DFT results

DFT (r2SCAN) run on Zn4AsPN6 [Cm, #8] finished: energy of formation = -0.3 eV/atom
MS-PBEl run on Ta6AgSn [Pm-3, #200] finished: energy of formation = 0.1 eV/atom
hybrid DFT (HSE06) run on KAgPo [P4/nmm, #129] finished: energy of formation = -0.6 eV/atom
rSCAN run on ZnRh3 [P-6m2, #187] (remark: doubtful: it includes the strain energy of another functional's geometry) finished: energy of formation = -0.1 eV/atom
PET-MAD-S 1.6+D3(BJ) (machine-learned potential) run on Al6PAs5 [P3m1, #156] finished: energy of formation = -0.6 eV/atom
DFT (LDA) run on La2CdCuSi2 [P-6m2, #187] finished: energy of formation = -0.5 eV/atom
SevenNet-0 (machine-learned potential) run on Ca2CdO3 [Immm, #71] finished: energy of formation = -2.4 eV/atom
hybrid DFT (HSE06) run on SrPtCuZn [R3m] finished: energy of formation = -0.5 eV/atom
r2SCAN+rVV10 run on InGaS3 [Cmc21] finished: energy of formation = -0.9 eV/atom
hybrid DFT (HSE06) run on ordered Mg0.4Zn0.6O [I4/mmm, #139] (remark: doubtful: it includes the strain energy of another functional's geometry) finished: energy of formation = -2.0 eV/atom
DFT-PBEsol run on MgSnO3 [R32, #155] finished: energy of formation = -2.2 eV/atom
BEEF-vdW run on BaAg2SiSTe3 [Cm, #8] finished: energy of formation = -0.6 eV/atom
SCAN+rVV10 run on Ba3La4O9 [R-3] (remark: doubtful: it includes the strain energy of another functional's geometry) finished: energy of formation = -3.4 eV/atom
PET-OMAD-S (machine-learned potential) run on NbW5Ta2 [I4/mmm, #139] finished: energy of formation = -0.1 eV/atom
hybrid DFT (HSE06) run on Ru3ZnSi2 [P4/mmm] (remark: doubtful: it includes the strain energy of another functional's geometry) finished: energy of formation = -0.6 eV/atom
BLYP run on Ni6In5Sn [R32, #155] (remark: doubtful: it includes the strain energy of another functional's geometry) finished: energy of formation = 0.0 eV/atom
r2SCAN+SOC run on CaAu2Si [R-3m, #166] finished: energy of formation = -0.5 eV/atom
DFT-PBEsol run on TaNbMoRh [P4mm, #99] finished: energy of formation = -0.3 eV/atom
DFT (r2SCAN) run on ordered InP0.5Sb0.5 [C2/m, #12] finished: energy of formation = -0.1 eV/atom
MACE-MPA-0 (machine-learned potential) run on ordered Hf0.5Ti1.5P [I4mm, #107] finished: energy of formation = -1.1 eV/atom
DFT-PBEsol run on YbMn2Sb2 [P-3m1, #164] finished: energy of formation = -0.2 eV/atom
AM05 run on W2Ni [Cmmm, #65] (remark: doubtful: it includes the strain energy of another functional's geometry) finished: energy of formation = 0.1 eV/atom
TM run on Sn2S3 [C2/m] (remark: doubtful: it includes the strain energy of another functional's geometry) finished: energy of formation = -0.5 eV/atom; vs expt.: Sn2S3 (Pnma): formation enthalpy -254 kJ/mol (at 298 K, by Knudsen effusion)
hybrid DFT (HSE06) run on BaCdSe2 [P63/mmc] finished: energy of formation = -1.4 eV/atom
DFT (r2SCAN) run on MnCrB2 [Amm2, #38] finished: energy of formation = -0.4 eV/atom
OFR2 run on Cs3K2AgSb2 [R-3m, #166] finished: energy of formation = -0.5 eV/atom
DFT-PBEsol run on MgLaNi2Bi2 [P-3m1, #164] finished: energy of formation = -0.4 eV/atom
DFT (LDA) run on CaZnGa3 [I-4m2, #119] (remark: doubtful: it includes the strain energy of another functional's geometry) finished: energy of formation = -0.4 eV/atom
hybrid DFT (HSE06) run on Mg2Sc2Rh3 [R-3m] (remark: doubtful: it includes the strain energy of another functional's geometry) finished: energy of formation = -0.8 eV/atom
r2SCAN+D3(BJ) run on Hg3Sb2Cl2 [P-1, #2] finished: energy of formation = -0.4 eV/atom
hybrid DFT (HSE06) run on NaBaSrO6I [F-43m] finished: energy of formation = -1.8 eV/atom
DFT-PBEsol run on Au2PdIn [I4/mmm, #139] finished: energy of formation = -0.3 eV/atom